First-principles data

KLaCd2Te2S2 [P-3m1]; G0W0 with spin-orbit coupling; calculated VBM–CBM gap: 2.60 eV
La2PdThO6 [P4/mmm]; r2SCAN; calculated VBM–CBM gap: 0.00 eV
Y3SiC [Pm-3m]; r2SCAN; calculated VBM–CBM gap: 0.00 eV
PtInAs [F-43m]; HSE06; calculated VBM–CBM gap: 0.00 eV
Ca6SnS8 [No. 225]; HSE06; calculated VBM–CBM gap: 2.23 eV
CsRbGa2TaO5(AsO4) [No. 6]; r2SCAN; calculated VBM–CBM gap: 4.07 eV
GeSi8As7 [No. 10]; r²SCAN0; calculated VBM–CBM gap: 1.63 eV
Rb4SnO4 [P21/c], start: r²SCAN; GW (G₀W₀@r²SCAN); calculated VBM–CBM gap: 4.77 eV
TlP [No. 19]; r²SCAN+rVV10; calculated VBM–CBM gap: 0.40 eV
Zn5Ga20O2N22 [No. 44]; HSE06; calculated VBM–CBM gap: 2.24 eV
SrCaTa3NbSi8O28 [No. 1]; HSE06; calculated VBM–CBM gap: 5.23 eV
Zn4Si10O23F2 [No. 18]; HSE06; calculated VBM–CBM gap: 5.81 eV
Ag3PbGe4P6 [No. 42]; HSE06; calculated VBM–CBM gap: 0.86 eV
ZrSiO4 [No. 141]; DD-r²SCANH with spin-orbit coupling; calculated VBM–CBM gap: 7.71 eV; vs measured: band gap 7.1 eV (estimate from synchrotron-excited luminescence spectra)
TaSbO4 [C2/c]; HSE06; calculated VBM–CBM gap: 3.67 eV; vs measured: TaSbO4 (phase not stated): band gap 3.7 eV (powder)
Ba2Hf7O16 [No. 148]; r2SCAN; calculated VBM–CBM gap: 4.62 eV
MgB7 [No. 74]; HSE06; calculated VBM–CBM gap: 2.15 eV; vs measured: band gap 1.9 eV (single crystal, UV-vis spectroscopy)
BaWNF5 [P21]; HSE06; calculated VBM–CBM gap: 4.47 eV
PtHfO4 [No. 31]; r2SCAN; calculated VBM–CBM gap: 1.34 eV
WON [No. 14]; HSE06; calculated VBM–CBM gap: 0.84 eV
GdBiFe2O6 [Pmn21]; HSE06; calculated VBM–CBM gap: 3.07 eV; vs measured: GdBiFe2O6 (alloy, Pnma): band gap 1.8 eV (UV-vis absorption)
SrCa3Cl8 [No. 221]; HSE06; calculated VBM–CBM gap: 6.31 eV
CuPb2 [No. 136]; r2SCAN; calculated VBM–CBM gap: 0.00 eV
Cs2TlAs3P4 [Cc]; DD-r²SCANH with spin-orbit coupling; calculated VBM–CBM gap: 2.28 eV